Simulation summary

compound; space group; functional; result; observed
WRu2In; #123; DFT-r2SCAN; "theoretical density 13.21 g cm⁻³; average nearest-neighbor distance ⟨d_NN⟩ 2.702 Å; a-axis lattice constant 2.994 Å; unit cell dimension c 7.026 Å; ⟨d⟩ from the In site to its 8 NNs 2.856 Å"; -
Sr2ScNbO6; #225; MACE-MPA-0+D3(BJ) (machine-learned potential); average volume per atom 13.5 Å^3/atom; -
InSb; #136; DFT (LDA); theoretical electronic band gap 0.00 eV; InSb (F-43m): band gap 0.16 eV
AgFeSb; #129; r2SCAN+rVV10; "N(E) within ~0.2 eV of E_F 0.492 states/eV per atom; electron spin polarization in an energy window around E_F -38.11 %; maximum atom-resolved spin moment 2.902 Bohr magnetons"; -